Computed values

With DFT-HSE06, we obtain for ClGa4P3S [Pmn21] a theoretical lowest direct bandgap of 2.56 eV.

With DFT-HSE06, we obtain for CsHgO [I4/mmm] a theoretical lowest direct bandgap of 2.96 eV.

Calculations on Na2SO3 (sodium sulfite) [P-3] with DFT-HSE06 yield a theoretical lowest direct bandgap of 6.72 eV.

With DFT-HSE06, we obtain for Rb2PdAs2 [Cmcm] a theoretical lowest direct bandgap of 1.78 eV.

Calculations on Bi2SnTe4 [R-3m] with DFT-HSE06 yield a theoretical lowest direct bandgap of 0.64 eV.

Calculations on HgKr3 [P63/mmc] with DFT-HSE06 yield a theoretical lowest direct bandgap of 5.52 eV.

Calculations on Ge2ON2 [Cmc21] with DFT-r2SCAN yield a theoretical lowest direct bandgap of 3.52 eV.

Calculations on monoclinic Ag2Mo2O7 [P21/c] with DFT-HSE06 yield a theoretical lowest direct bandgap of 3.23 eV. In experiments on Ag2Mo2O7 (P-1), the smallest direct gap is 2.71 eV (diffuse reflectance).

With DFT-HSE06, we obtain for PbS3Zr [Pnma] a theoretical lowest direct bandgap of 1.90 eV.

Calculations on CdO6Sn2Sr [R3] with DFT-r2SCAN yield a theoretical lowest direct bandgap of 2.01 eV.

With DFT-HSE06, we obtain for SrZn2O3 [Cmc21] a theoretical lowest direct bandgap of 3.31 eV, a ρ of 5.16 g/cm3 and an E_hull (compound itself excluded from the hull) of 7 meV/atom.

Calculations on CdSnTe4Tl2 [I-42m] with DFT-HSE06 yield a theoretical lowest direct bandgap of 0.91 eV.

With DFT-HSE06, we obtain for BiCsO2 [C2/c] a theoretical lowest direct bandgap of 3.33 eV.

Calculations on AuICl2 [C2221] with DFT-HSE06 yield a theoretical lowest direct bandgap of 1.55 eV.

With DFT-HSE06, we obtain for KAgSe [P4/nmm] a theoretical lowest direct bandgap of 1.37 eV, a ρ of 4.72 g/cm3 and an E_hull (compound itself excluded from the hull) of 25 meV/atom. In experiments on it, the density is 4.84 g/cm³ (PbFCl type, X-ray density, X-ray diffraction).

With DFT-HSE06, we obtain for Br6Ge2Ra [P4/mmm] a theoretical lowest direct bandgap of 1.22 eV.

Calculations on Mg6N2PSb [Imm2] with DFT-HSE06 yield a theoretical lowest direct bandgap of 2.00 eV and a theoretical energy gap including spin-orbit interaction of 1.92 eV.

Calculations on AlBiO6Te [P6322] with DFT-HSE06 yield a theoretical lowest direct bandgap of 4.34 eV, a theoretical energy gap including spin-orbit interaction of 3.50 eV, a ρ of 6.81 g/cm3 and an E_hull (compound itself excluded from the hull) of 15 meV/atom.

Calculations on NaSi2P3 [Cc] with r2SCAN+rVV10 yield a theoretical lowest direct bandgap of 0.74 eV.

Calculations on Ag2F4Zn [I4/mmm] with DFT-HSE06 yield a theoretical lowest direct bandgap of 3.49 eV.

Calculations on alpha-BeI2 [Ibam] with r2SCAN+rVV10 yield a theoretical lowest direct bandgap of 4.45 eV.

Calculations on GaInS3 [R3m] with DFT-HSE06 yield a theoretical lowest direct bandgap of 1.97 eV. In experiments on GaInS3 (P61), the band gap is 2.73 eV (imaging spectroscopic ellipsometry).

Calculations on PbS (lead sulfide) [Cmcm] with DFT-HSE06 yield a theoretical lowest direct bandgap of 1.76 eV. When PbS (rocksalt, Fm-3m) is measured, the smallest direct gap is 0.41 eV (300 K).

With DFT-HSE06, we obtain for Ba3O9RaTa2 [P63/m] a theoretical lowest direct bandgap of 5.64 eV.

With HSE06+D3, we obtain for CuP3Si2 [Cmc21] a theoretical lowest direct bandgap of 1.66 eV, a ρ of 3.40 g/cm3 and an E_hull (compound itself excluded from the hull) of 9 meV/atom.

Calculations on CF4MgN2NaSc [Pnma] with DFT-HSE06 yield a theoretical lowest direct bandgap of 5.28 eV.

Calculations on K2LiAlH3F3 [R3m] with DFT-HSE06 yield a theoretical lowest direct bandgap of 5.96 eV.

With DFT-HSE06, we obtain for Cd3O2S [Cmcm] a theoretical lowest direct bandgap of 1.65 eV and a ρ of 6.15 g/cm3.

Calculations on TlF [Imm2] with DFT-HSE06 yield a theoretical lowest direct bandgap of 3.56 eV.

With DFT-r2SCAN, we obtain for BrMg2P [R-3m] a theoretical lowest direct bandgap of 3.22 eV.

Calculations on H3LiO5S [R3] with DFT-PBEsol yield a theoretical lowest direct bandgap of 5.70 eV.

Calculations on SmVO4 [I41/a] with DFT-r2SCAN (remark: 4f levels left out) yield a theoretical lowest direct bandgap of 3.32 eV.